Calculated properties

1. Ba2RuTaO6 (space group Fm-3m, no. 225): PBE electronic DOS in a window of about ±0.2 eV centered on the Fermi energy 0.334 states/eV per atom
2. B1 sodium hydride: PBEsol E_form -0.22 eV atom⁻¹ [measured: formation enthalpy = -56.6 kJ/mol (NaCl type, 298 K)]
3. LaScO3 (lanthanum scandium oxide) (space group P3m1, no. 156), external pressure of 3 GPa: PBEsol volume per atom 13.2 Å^3/atom [measured: LaScO3 (Pnma) at ambient pressure: volume = 13.31 Å³/atom (diffraction)]
4. In4Ga2P3Sb3 (space group Cm, no. 8), under biaxial strain of +1.6% in the (001) plane: LAK volume per atom 30.1 Å^3/atom
5. PbZnSSe (space group P-6m2, no. 187): rev-vdW-DF2 E_form -0.33 eV atom⁻¹
6. Hg2BrI (space group I4mm, no. 107): PBEsol volume per atom 32.1 Å^3/atom
7. W2MoSi6 (space group I4/mmm, no. 139): MACE-MPA-0 (machine-learned potential) E_form -0.42 eV atom⁻¹
8. Sr2SnNbO6 (space group P4/mmm, no. 123): SevenNet-l3i5 (machine-learned potential) C44 55.63 GPa, ν_VRH 0.289, longitudinal wave velocity of the polycrystalline aggregate 6.516 km/s, transverse acoustic velocity vT in polycrystalline form 3.551 km/s, Debye temperature (elastic) 490.3 K
9. Tl2Ba2CuO6 (space group I4/mmm): r²SCAN E_form -1.59 eV atom⁻¹
10. monoclinic tungstia (space group P21/c, no. 14), under +2.4% shear between [010] and [100]: PBEsol (remark: doubtful: the cells may differ in a second way, such as a distortion that only some of them made, so their differences needn't come from the stated change) hole effective mass (harmonic mean over directions) 1.874 m_e, strain energy 2.873 meV/atom, shear stress 1.456 GPa
11. MoSTe, isolated sheet, +3% equibiaxial in-plane strain: PBE strain energy 21.80 meV/atom, average in-plane stress (tensile positive) 3.416 N/m
12. tetragonal barium metatitanate, -0.5% axial strain in the [001] direction: PBE computed VBM–CBM gap 1.81 eV [measured: unstrained BaTiO3 (tetragonal, P4mm): band gap = 3.2 eV (approximate)]
13. ThCr2Si2-type KNi2Se2, external pressure of 4.5 GPa: r²SCAN electronic DOS in a window of about ±0.2 eV centered on the Fermi energy 0.980 states/eV per atom
14. Ru2CoNi (space group P2/m): AM05 computed VBM–CBM gap 0.00 eV
15. Li2VNbO6 (space group R-3, no. 148), lattice fixed to that of Li2TaNbO6: CHGNet 0.3.0 (machine-learned potential) C44 72.44 GPa, ν_VRH 0.117, longitudinal wave velocity of the polycrystalline aggregate 5.868 km/s, transverse acoustic velocity vT in polycrystalline form 3.865 km/s, Debye temperature (elastic) 565.1 K
16. Sn3PO4F3 (space group R3): PBE computed VBM–CBM gap 3.83 eV [measured: band gap = 4.31 eV (powder, 295 K, diffuse reflectance)]